Formula; Symmetry; System; Method; Remark; Result; experiment
La4GeTe3; Cmmm; Al on the Ge site (Al_Ge), 1 in 4; r2SCAN+SOC; doubtful: it includes the strain energy of another functional's geometry; substitutional energy 1.96 eV; -
LaAuCuGa2; P4/nmm; -; r²SCAN; -; ΔHf -0.61 eV per atom; -
SnGePbSi5; Cm; -; PET-OMAD-S (machine-learned potential); -; average volume per atom 24.0 Å^3/atom; -
Ti4N5; I4/m; (100) facet, 13.2 Å film; optB88-vdW; -; computed energy gap 0.00 eV; -
AmSb; R3̄m; Zr-for-Am substitution, site fraction 1/14; GGA-PBEsol; -; "cell length a 4.349 Å; c-axis length 10.83 Å; ⟨dNN⟩ (dopant site, 6-fold coordination) 2.963 Å; lattice volume change on a per-atom basis -1.778 %"; -
ordered Mg2Si0.25Ge0.75; Pm-3m; neutral Ge-site vacancy (V_Ge), 24-atom cell, from the pure elements; GGA-PBEsol; -; defect formation energy 2.29 eV; -
AgAlSiSe4; I-4; Mn substituting for Ag, 1 in 5; AM05; -; "net spin magnetization integrated over the cell 4.074 μB; maximum site-projected spin moment 3.767 μB"; -
Ba2LaFe3O9; P-3m1; neutral O vacancy (site 2 of 2), 45-atom cell; HSE; -; "electronic DOS in a window of about ±0.4 eV centered on the Fermi energy 0.056 states/eV per atom; spin polarisation of the electronic states near the Fermi level 99.99 %; net spin magnetization integrated over the cell 41 μB; maximum site-projected spin moment 4.054 μB"; -
Ti6VSb2; P-62m; neutral N interstitial (N_i), 27-atom cell, from the pure elements; DFT-LDA; doubtful: it includes the strain energy of another functional's geometry; defect formation energy -3.71 eV; -
BaTeO4; P21/c; (001) facet, 6.8 Å film; SevenNet-l3i5+D3(BJ) (machine-learned potential); -; surface energy per unit area 0.56 J m-2; -
Mg3Au2Zn2; Cmmm; (110) facet, 11.9 Å film; PET-MAD-S 1.6 (machine-learned potential); -; surface energy per unit area 1.14 J m-2; -
Sc4Sb3Se; Pmm2; neutral Se-site vacancy (V_Se), 32-atom cell; r2SCAN+SOC; -; electronic DOS in a window of about ±0.4 eV centered on the Fermi energy 0.439 states/eV per atom; -
ZrRu; Cmcm; -; GGA-PBEsol; -; average volume per atom 17.2 Å^3/atom; ZrRu (Pm-3m): volume = 17.21 Å³/atom (diffraction)
Ti3In2; R-3m; -; MACE-MPA-0 (machine-learned potential); -; average volume per atom 18.7 Å^3/atom; -
MgSc2Se; R-3m; (11-20) facet, 7.2 Å film; DFT-LDA; -; electronic DOS in a window of about ±0.2 eV centered on the Fermi energy 0.951 states/eV per atom; -
NbVSb4; Cm; -; GGA-PBEsol; -; θD^el 355.5 K; -
WCr; Pm-3m; -; GGA-PBEsol; -; ΔHf 0.03 eV per atom; -
Hg2SiS4; I-42m; (101) facet, 15.1 Å film; DFT-LDA; doubtful: it includes the strain energy of another functional's geometry; surface energy per unit area 0.28 J m-2; -
ordered Cd0.8Hg0.2S0.8Se0.2; P1; As on the S site (As_S) (site 4 of 4), 1 in 16; DFT-LDA; doubtful: it includes the strain energy of another functional's geometry; substitutional energy 1.89 eV; -
Au3InSbBi; P21/m; (001) surface, 8.8 Å film; rev-vdW-DF2; -; computed energy gap 0.00 eV; -
Ca4LaSe5; I4/mmm; neutral Ca vacancy (site 2 of 2), 30-atom cell, from the pure elements; HSE; doubtful: it includes the strain energy of another functional's geometry; defect formation energy 2.19 eV; -
Cu8Se; I4/mmm; (100) facet, 11.7 Å film; r²SCAN; doubtful: the cells may differ in a second way, such as a distortion that only some of them made, so their differences needn't come from the stated change; WF 4.94 eV; -
rhombohedral Bi2Se3; R-3m; Hf substituting for Bi, 1 in 14; r2SCAN+rVV10; -; substitutional energy -2.20 eV; -
rock-salt ScS; Fm-3m; Ni substituting for Sc, 1 in 16; GGA-PBEsol; -; electronic DOS in a window of about ±0.4 eV centered on the Fermi energy 0.483 states/eV per atom; -